{"compound": "WO3", "space_group": "Pm-3m", "system": "+1% biaxial strain in the (001) plane, other dimensions held", "method": "r²SCAN", "lowest q = 0 optical phonon frequency ν_opt (minus sign if imaginary) [cm^-1]": -321.4}
{"compound": "Ga5AlAs6 (gallium aluminum arsenide)", "space_group": "R3, no. 146", "method": "GFN1-xTB (tight binding)", "modulus of rigidity (Hill average) [GPa]": 29.35, "Hill-averaged Young's modulus [GPa]": 74.60, "elastic stiffness c11 [GPa]": 97.86, "elastic stiffness c12 [GPa]": 37.72, "elastic stiffness c13 [GPa]": 25.08, "elastic stiffness c33 [GPa]": 116.8}
{"compound": "4H-silicon carbide", "system": "(0001) in-plane biaxial strain of +2.25%", "method": "vdW-DF-C09", "V/N [Å^3/atom]": 11.0, "experimental value": "unstrained SiC (R3m): volume 10.35 Å³/atom (diffraction)"}
{"compound": "FeAs2CrP6", "space_group": "C2/c", "method": "GGA-PBE", "highest spin magnetic moment among all atomic sites [Bohr magnetons]": 1.700}
{"compound": "Fe3Ni3C2 (iron nickel carbide)", "space_group": "C2, no. 5", "method": "r²SCAN", "electronic density of states near the Fermi level (within about 0.2 eV) [states/eV per atom]": 0.591, "spin polarization ratio near the Fermi energy [%]": -31.70, "highest spin magnetic moment among all atomic sites [Bohr magnetons]": 2.519}
{"compound": "ordered W0.5Mo0.5S2", "space_group": "R3m, no. 160", "system": "(0001) in-plane biaxial strain of +1%", "method": "GFN1-xTB (tight binding)", "remark": "doubtful: it relaxed to a cell whose proportions differ from the given one's by over 8%", "calculated energy gap [eV]": 0.75, "experimental value": "W0.5Mo0.5S2 (R3m): optical gap 1.87 eV (nanostructure, 1 layer, 295 K, reflectance contrast)"}
{"compound": "CoNi2Si6", "space_group": "Immm", "method": "GGA-PBEsol", "a-axis length [Å]": 3.784, "unit cell dimension b [Å]": 5.332, "cell parameter along the c axis [Å]": 11.35, "crystallographic density D_x [g/cm³]": 5.001, "average nearest-neighbor distance ⟨d_NN⟩ [Å]": 2.303}
{"compound": "wurtzite LiF", "space_group": "P63mc", "system": "+1% biaxial strain in the (11-20) plane", "method": "CHGNet 0.3.0 (machine-learned potential)", "strain energy [meV atom⁻¹]": 0.280, "mean biaxial stress (tension positive) [GPa]": 0.450}
{"compound": "GeSe (germanium selenide)", "system": "nanosheet", "method": "GGA-PBE", "lowest q = 0 optical phonon frequency ν_opt (minus sign if imaginary) [cm^-1]": 182.7}
{"compound": "Ta2NbN3 (tantalum niobium nitride)", "space_group": "P-62m, no. 189", "system": "(0001) in-plane biaxial strain of -0.5%", "method": "AM05", "electronic density of states near the Fermi level (within about 0.4 eV) [states/eV per atom]": 0.078}
{"compound": "Ni (nickel)", "method": "GGA-PBEsol", "electronic density of states near the Fermi level (within about 0.2 eV) [states/eV per atom]": 1.650, "average electron speed at the Fermi level [10⁵ m/s]": 2.855, "spin polarization ratio near the Fermi energy [%]": -79.51, "modulus of rigidity (Hill average) [GPa]": 107.5, "Hill-averaged Young's modulus [GPa]": 278.6, "elastic stiffness c11 [GPa]": 315.4, "experimental value": "shear modulus 79 GPa (soft-annealed), Young's modulus 207 GPa, C11 247 GPa (fcc)"}
{"compound": "intermetallic Ca5Co2Cd", "space_group": "I4/mcm, no. 140", "method": "GGA-PBE", "a-axis length [Å]": 7.746, "cell parameter along the c axis [Å]": 14.99}
{"compound": "Au2BiSn", "space_group": "P-6m2", "method": "PET-OMAD-S (machine-learned potential)", "remark": "without LO-TO splitting", "highest-frequency Γ mode without LO–TO splitting [cm^-1]": 153}
{"compound": "Cd7Sb (cadmium antimonide)", "space_group": "P4/mmm, no. 123", "method": "GGA-PBEsol", "V/N [Å^3/atom]": 22.1}
{"compound": "fergusonite yttrium niobate", "system": "uniaxial [001] strain of +2.25%, laterally clamped", "method": "HSE06@PBE", "calculated E_g (direct) [eV]": 5.744, "experimental value": "unstrained YNbO4 (C2/c): band gap 4.1 eV (powder, absorption edge and luminescence excitation)"}
{"compound": "MgCd2ZnO4", "space_group": "Pm", "method": "GGA-PBE", "electron band mass [m0]": 0.14}